Simulation summary

* lanthanum dititanate in P2₁: HSEsol a 7.706 angstrom, unit-cell parameter b 5.492 angstrom, unit-cell edge length c 12.951 angstrom, lattice angle β 98.57 degrees; vs experiment: a = 7.809, b = 5.546, c = 13.014 Å (powder diffraction, on the paper's own axes)
* barium zinc pyrophosphate in P1̄: PBEsol (remark: of the electrons alone, at long wavelengths) index of refraction (n) 1.75, optical birefringence 0.0594